First-principles data

r²SCAN predicts that ErYIr₂ [Fm-3m] has an average volume per atom of 19.6 Å³/atom. Our DFT code (PBEsol) gives GaN: GaN with 2 C added and 1 N removed, structure 0486e9 an energy relative to the starting structure of -0.39 eV. r2SCAN+rVV10 predicts that ReTeSe [F-43m] has a density ρ of 9.75 g cm⁻³ and an energy of cohesion of 4.71 eV/atom. GGA-PBEsol predicts that antimony in silver at 228°C has an impurity–vacancy binding energy of 0.222 eV, a solute–vacancy exchange barrier of 0.509 eV and a solute relaxation volume (ΔV_rel) of 6.74 Å³. BEEF-vdW predicts that a B interstitial in CaPd₃ [Pm-3m] has a binding energy of a single interstitial B atom of 1.83 eV, a lattice volume expansion due to a single boron interstitial of 5.2 Å³ and a change in total magnetization of the cell upon insertion of one B atom of 0.00 Bohr magnetons. r2SCAN+rVV10 predicts that tetragonal lanthanum oxide fluoride has an average volume per atom of 16.0 Å³/atom. In experiments on it, the volume is 16.32 Å³/atom (diffraction). VASP (PBEsol) gives magnesium-doped CuAlO₂ with a dopant concentration of 10^15.8 cm⁻³, annealed at 500 °C after growth at 500 °C, an anion share of 1, a copper share of 0.5 and a hydrogen partial pressure of 10^−2 bar (remark: hydrogen from H2 or its compound with the anion, whichever gives it the lower chemical potential; an upper limit) a base-10 logarithm of the compensating charge per cubic centimeter of 12. HSE (32% exact exchange) gives the Sn impurity in Al₂₄Ga₂₄N₄₈ an E − E(unstrained binaries) of 11 meV per cation. r²SCAN gives K3IrCl6 [P-31c] an average volume per atom of 31.4 Å³/atom. VASP (r2SCAN) with the Fermi model predicts that a sample of Si with an initial P concentration of 2.6×10²⁰ cm⁻³ in the top 35 nm and a background B concentration of 5×10¹⁸ cm⁻³, held at 1150 °C for 0.0036 seconds has an amount of drive-in of 3.84 nm, a resistance per square of 171 Ω/sq, a doping abruptness at the junction of 0.772 nm/decade and an active dopant concentration at the surface of 21.6 10¹⁹ cm⁻³. an optimally tuned hybrid (PBE-based) predicts that thallium(III) oxychloride [R-3m] has a tuned SR EXX fraction of 30.3 % and a WF spread Ω for the orbital used to tune the hybrid of 1.81 Å². r²SCAN gives SiO2: α-quartz with 1 N and 1 O added, structure 7f287e an energy relative to the starting structure of -0.92 eV. VASP (PBEsol) predicts that tantalum-doped WS₂ with a dopant concentration of 10^20.7 cm⁻³, annealed at 425 °C after growth at 600 °C, an anion share of 0.7 and a hydrogen partial pressure of 10^−3.5 bar (remark: hydrogen from H2 or its compound with the anion, whichever gives it the lower chemical potential; an upper limit) has a base-10 logarithm of the compensating charge per cubic centimeter of 12. HSE06 gives CuPN2 [I-42d] a calculated band gap E_g of 3.27 eV. r²SCAN gives BaAlBO₄ [P6₃] a magnetization M of 0.00 Bohr magnetons per atom. r2SCAN+rVV10 predicts that Tl₂HfS₃ [P2₁/m] has an average volume per atom of 25.1 Å³/atom.